Computed values

RPBE predicts that rubidium auride (RbAu) in Pm-3m (under biaxial strain of +1.5% in the (001) plane) has a volume of 44 Å3/atom. In experiments on unstrained RbAu (Pm-3m), the volume is 34.64 Å³/atom (diffraction).

CHGNet 0.3.0+D3(BJ) (machine-learned potential) predicts that Zn8S2Se3Te3 in Pm has a volume of 24 Å3/atom.

DFT-PBEsol gives α-tin in Fd-3m (remark: without LO-TO splitting) a highest-frequency Γ mode without LO–TO splitting of 184 cm^-1. When Sn (alpha (diamond cubic), Fd-3m) is measured, the highest zone-centre phonon is 196.7 cm⁻¹ (film, 300 K, Raman mapping).

PBE+U gives WMnCd2O6 in Fm-3m a volume of 13 Å3/atom.

DFT-PBE gives ZnCdTe2 in P3m1 a lowest zone-centre optic mode frequency (negative when imaginary) of 33.83 cm^-1.

PET-MAD-S 1.6 (machine-learned potential) gives ZnCdSeTe in P3m1 a lowest zone-centre optic mode frequency (negative when imaginary) of 38.07 cm^-1.

HSE06@PBE gives hafnia (HfO2) in P4_2/nmc (under biaxial strain of +4.5% in the (001) plane) a calculated bandgap of 5.7 eV. Experiment gives unstrained HfO2 (amorphous) a band gap of 5.7 eV (electron energy loss spectroscopy).

MACE-MPA-0 (machine-learned potential) predicts that TiHfSi2 in P2_1/m has a volume of 16 Å3/atom.

DFT-PBEsol gives Ru2SiO in P-6m2 a calculated density of 8.739 g/cm3, a ⟨dNN⟩ of 2.296 Å, an a-axis lattice constant of 2.807 Å, a cell length c of 13.72 Å and an average distance from the Si site to its 6 nearest neighbors of 2.418 Å.

DFT-r2SCAN gives InCu3O2 in Pmma a volume of 15 Å3/atom.

LDA (VWN) gives a sheet of TiSSe (on the lattice of SnSSe) a calculated direct band gap of 0.308 eV.

DFT-PBEsol gives NiWP2 in P-3m1 a volume of 13 Å3/atom.

MACE-MPA-0 (machine-learned potential) gives Ir2RuWO8 in Cmmm (under biaxial strain of -2% in the (100) plane) a strain energy per atom of 14.46 meV/atom and a mean biaxial stress (tension positive) of -10.53 GPa.

DFT-PBE predicts that Pb2YPS6 in Fm-3m (remark: doubtful: it includes the strain energy of another functional's geometry) has an enthalpy of formation of -0.4 eV/atom.

revPBE predicts that SnHgN2 in R3m has an electronic density of states near the Fermi level (within about 0.2 eV) of 0.247 states/eV per atom and an average band velocity magnitude at EF of 2.003 10⁵ m/s.

DFT-PBEsol gives CrTi2Hf2C5 in R-3m (+2% biaxial strain in (0001), no Poisson relaxation) (remark: doubtful) an electronic density of states near the Fermi level (within about 0.2 eV) of 0.305 states/eV per atom.

DFT-r2SCAN predicts that a sheet of SnVS2Se2 has a magnetization M of 0.2 μ_B/atom.

PET-OMat-S (machine-learned potential) predicts that In3CuNi2 in Cmmm (remark: without LO-TO splitting) has a highest-frequency Γ mode without LO–TO splitting of 232 cm^-1.

Stillinger-Weber (force field) predicts that ZnCdS2 in P3m1 (-1.2% [0001] uniaxial strain) has a strain energy per atom of 1.140 meV/atom and a uniaxial stress (+ tensile, − compressive) of -1.373 GPa.

DFT-PBEsol gives SnPdNiAu in P3m1 (-3% biaxial strain in (11-20), no Poisson relaxation) a ⟨dNN⟩ of 2.461 Å, a d_min(Au–first shell) of 2.459 Å and a longest Au–neighbour distance in the first coordination sphere of 2.764 Å.

DFT-PBEsol predicts that CoPtFe6 in P4/mmm (under biaxial strain of -1.5% in the (110) plane) has an εzz (z normal to the (110) plane) of 2.006 %.

DFT-PBEsol gives SnPdCu2 in F-43m an electronic density of states near the Fermi level (within about 0.2 eV) of 0.311 states/eV per atom and an average band velocity magnitude at EF of 10.56 10⁵ m/s.

LDA (VWN) gives ZnCdEu2 in P4/mmm (3 GPa) an average band velocity magnitude at EF of 2.316 10⁵ m/s and a max. atomic spin moment ms of 6.728 Bohr magnetons.

DFT-PBEsol gives CoCdLiF6 in P-31c (FM) an enthalpy of formation of -2.3 eV/atom.

RPBE gives a free-standing 2D crystal of BiSbSeTe2 (+2% in-plane biaxial strain) (remark: doubtful) an electron affinity χ of 4.7 eV.

GW (G₀W₀@PBEsol) gives TiZrBa2O6 in P4mm a calculated direct band gap of 4.060 eV.

DFT-HSE06 gives wurtzite AlN in P63mc a calculated bandgap of 5.6 eV. Measurements on it find a band gap of 6.28 eV (wurtzite, 300 K).

PET-MAD-S 1.6+D3(BJ) (machine-learned potential) predicts that SnSSe in P3m1 (with the lattice vectors of GeSSe) has a second-order elastic constant C44 of 13.21 GPa.

PBE+D3(BJ) gives Bi2Sb2Se3Te3 in R3m (under biaxial strain of +2% in the (0001) plane) a strain energy per atom of 5.430 meV/atom and a mean biaxial stress (tension positive) of 1.442 GPa.

DFT-PBE gives Al2Ga3In3Sb8 in P3m1 a calculated density of 5.056 g/cm3, a ⟨dNN⟩ of 2.738 Å, an a-axis lattice constant of 4.497 Å, a cell length c of 29.66 Å and an average distance from the Sb site to its 4 nearest neighbors of 2.764 Å.

DFT (LDA) predicts that GaSrSO2 in P4/mmm has a volume of 15 Å3/atom.

DFT-r2SCAN gives TiSc2SrO6 in R32 a calculated bandgap of 2.5 eV.